DFT results

telluronevskite (Bi3Se2Te), temperature: 300 by r2SCAN+rVV10 → fractional four-phonon contribution to the inverse lifetime of heat-carrying phonons at 300 K from Boltzmann transport theory at the r2SCAN level 10.3 %, phonon MFP at 50% of cumulative κ_L at 300 K from the Boltzmann transport equation with r2SCAN 16.7 nm
BeMgSe2 in #122 by r2SCAN+rVV10 → r2SCAN-BTE κ_l ∥ a at 300 K 19.42 W m⁻¹ K⁻¹, phonon thermal conductivity along b at 300 K from r²SCAN Boltzmann transport calculations 19.42 W m⁻¹ K⁻¹, phonon thermal conductivity along the c axis at 300 K from r2SCAN Boltzmann transport calculations 17.01 W m⁻¹ K⁻¹, phonon MFP at 50% of cumulative κ_L at 300 K from the Boltzmann transport equation with r2SCAN 108.1 nm, average lattice thermal conductivity κ_L at 300 K without isotope scattering (Boltzmann transport equation, r2SCAN) 20.45 W m⁻¹ K⁻¹, fractional four-phonon contribution to the inverse lifetime of heat-carrying phonons at 300 K from Boltzmann transport theory at the r2SCAN level 7.4 %
Ba3Ga3N5 in #15 by HSE06 hybrid DFT → computed VBM–CBM gap 2.60 eV
Na3VOS3 in Pnma, temperature: 80 by r2SCAN+rVV10 → phonon thermal conductivity along the c axis at 80 K from r2SCAN Boltzmann transport calculations 4.77 W m⁻¹ K⁻¹
Mg2N2Sr in #164, (10-11) surface by r2SCAN meta-GGA → surface energy γ 0.84 J m-2
S2Sc3Se2 in #12, (201) surface by r2SCAN+rVV10 → work function 4.10 eV
GaRu3Sr2 in #166 by r2SCAN meta-GGA → spin polarization of the current (negative for minority spin) -35 %, lowest Drude plasma frequency in any crystal direction 3.52 eV, maximum plasma frequency over all directions 4.95 eV, electron mean free path–resistivity product λρ_0 12.7 10⁻¹⁶ Ω m², resistivity times electron mean free path along the axis where the product is smallest 10.4 10⁻¹⁶ Ω m², worst-axis ρλ product 22.6 10⁻¹⁶ Ω m²
CaFe2O4-type O4SrY2 by r2SCAN meta-GGA → r2SCAN-BTE κ_l ∥ a at 300 K 3.14 W m⁻¹ K⁻¹, phonon thermal conductivity along b at 300 K from r²SCAN Boltzmann transport calculations 7.17 W m⁻¹ K⁻¹, phonon thermal conductivity along the c axis at 300 K from r2SCAN Boltzmann transport calculations 2.93 W m⁻¹ K⁻¹, phonon MFP at 50% of cumulative κ_L at 300 K from the Boltzmann transport equation with r2SCAN 20.0 nm, average lattice thermal conductivity κ_L at 300 K without isotope scattering (Boltzmann transport equation, r2SCAN) 4.42 W m⁻¹ K⁻¹, fractional four-phonon contribution to the inverse lifetime of heat-carrying phonons at 300 K from Boltzmann transport theory at the r2SCAN level 10.8 % [observed: thermal conductivity 7.6 W/(m K) (polycrystal, 300 K, 98.8% dense, laser flash)]
CaO6V2 in #12 by r2SCANh, of the electrons alone, at long wavelengths → birefringence δ 0.199, refractive index 1.881
Be2SnSiP4 in I-4 by r2SCAN+rVV10 → total magnetic moment per atom 0.00 μ_B/atom
Cu3Ge in #221 by r2SCAN, from the Fermi surface → ⟨ω_p⟩ 8.53 eV
CrB-type YGe in Cmcm, pH: 7 by a Pourbaix diagram (r2SCAN, with tabulated energies of ions and oxides) → ΔG_pbx (pH 7, 1.23 V) 6.72 eV/atom, proportion of atoms other than O and H forming aqueous or gaseous species at 1.23 V and pH 7 0.00 %, volume of O-bearing solid corrosion products normalized to the volume of material consumed (pH 7, 1.23 V) 1.3